C8H4As2 (P21/c) (at 1.5 GPa) was studied in HSE06+D3(BJ) (remark: doubtful: it relaxed to a cell whose proportions differ from the given one's by over 8%), where its volume equals 12.9 A^3/atom. monoclinic SrBaSb2O6 (Cm) was studied in MS1, where its median ħω of optical transitions equals 5.039 eV. orthorhombic Ni4Ru5Nb3 (Pmmm) ((100)-plane biaxial strain: -3%, cell clamped out of plane) was studied in PET-MAD-S 1.6 (machine-learned potential), where its strain energy per atom equals 41.08 meV atom⁻¹ and its mean biaxial stress (tension positive) equals -17.60 GPa. hexagonal Mn3Ge (P6_3/mmc) was studied in r²SCAN, where its calculated energy band gap equals 0.00 eV. As measured, Mn3Ge (phase not stated) has a band gap of 0 eV (a metal, no gap). Within LDA, tetragonal VMgF6 (P4/mmm) (P4/mmm ordered phase, 33% dissimilar pairs) (remark: doubtful: it includes the strain energy of another functional's geometry) is found to have an energy difference ΔE with respect to the Fm-3m ordered configuration of 185.9 meV atom⁻¹. Within OFR2, orthorhombic PbSnIn2Au8Sb4 (Cmmm) ([100], [010] shear strain component = +3%) is found to have a calculated energy band gap of 0.00 eV. tetragonal WAg4O5 (I4/m) ((001) in-plane biaxial strain of -2%) was studied in r²SCAN, where its volume equals 13.4 A^3/atom. Within DSH, hexagonal SbSeBr (P6_3mc) is found to have a calculated minimum vertical band gap of 1.635 eV. orthorhombic InAu2Mn (Pmmm) was studied in GGA-PBEsol, where its electronic density of states near the Fermi level (within about 0.4 eV) equals 0.512 states/eV per atom, its ω_max(Γ) of the simulation cell equals 174.2 1/cm and its highest spin moment of any atom equals 3.893 μB. Within HSE, monoclinic Ag2CO3 (P2_1/m) (under uniaxial strain of +1% in the [001] direction) is found to have a volume of 13.6 A^3/atom. Measurements on unstrained Ag2CO3 (P21/m) find a volume of 12.57 Å³/atom (diffraction). cubic SnFeRuZr (F-43m) was studied in GGA-PBEsol, where its lowest zone-centre optic mode frequency (negative when imaginary) equals 195.6 1/cm. rhombohedral DyRbO2 (R-3m) was studied in GGA-PBEsol, where its lattice parameter a equals 3.466 angstrom, its c equals 19.34 angstrom, its mass density equals 6.933 g/cm^3 and its ⟨d_NN⟩ equals 2.450 angstrom. Experimentally, it has a = 3.48, c = 19.4 Å (α-NaFeO2 type). Within HSE, monoclinic FeI3 (C2/m) is found to have a calculated energy band gap of 1.41 eV. Ag3AuIn5Sn3 (Cm) was studied in BEEF-vdW (remark: doubtful: it includes the strain energy of another functional's geometry), where its ΔH_f equals 0.02 eV per atom. LaYTa2O8 (I-4) was studied in r²SCAN, where its effective mass of electrons equals 2.94 mₑ. Within GGA-PBEsol, monoclinic In3AsS3 (Cm) ((010) in-plane biaxial strain of -0.75%) is found to have a strain energy per atom of 0.889 meV atom⁻¹ and a mean biaxial stress (tension positive) of -0.452 GPa. tetragonal PbBa4Br10 (I4/m) was studied in PET-OMat-S (machine-learned potential), where its Hill-averaged shear modulus G_H equals 8.72 GPa, its Young's modulus (Voigt–Reuss–Hill average) equals 23.44 GPa, its C11 equals 42.33 GPa, its C12 equals 17.95 GPa, its C13 equals 14.87 GPa and its C33 equals 45.57 GPa. UCuP2 (I4/mmm) (+3% biaxial strain in the (001) plane) was studied in PET-OMat-S (machine-learned potential), where its strain energy per atom equals 16.51 meV atom⁻¹ and its mean biaxial stress (tension positive) equals 4.858 GPa. Within HSE06+D3, C3ClN (P21/m) (at 3 GPa) is found to have a longest C–neighbour distance in the first coordination sphere of 1.352 angstrom and a volumetric strain of -20.28 %. Within MACE-MPA-0 (machine-learned potential), Zr6Sn3N2 (C2/m) is found to have a Hill-averaged shear modulus G_H of 50.66 GPa, a Young's modulus (Voigt–Reuss–Hill average) of 133.2 GPa, a Voigt-Reuss-Hill Poisson ratio ν_VRH of 0.315, a v_L (polycrystal) of 5.052 km/s, a transverse wave speed c_T in a polycrystalline solid of 2.625 km/s and an elastic Debye temperature θ_D of 327.1 K. rhombohedral BiSr3O6 (R-3) (under uniaxial strain of +1% in the [0001] direction) was studied in r²SCAN, where its volume equals 16.6 A^3/atom. Cd2Pb2Se3Te (P3m1) (on the lattice of Cd2Hg2Se3Te) was studied in r²SCAN, where its optical absorption threshold at 10 per micron equals 1.903 eV, its reflectance at 589 nm equals 29.84 %, its 589 nm refractive index equals 3.216, its imaginary refractive index (589 nm) equals 0.750, its 193 nm refractive index equals 1.633 and its imaginary refractive index (193 nm) equals 2.159. Within GGA-PBEsol, V5Ru4Co (P4/mmm) (-1.5% biaxial strain in the (001) plane) is found to have a volume of 12.7 A^3/atom. rhombohedral TbNaSe2 (R-3m) ((11-20) in-plane biaxial strain of -3%) was studied in EV93, where its magnetic moment per atom equals 1.50 μ_B/atom.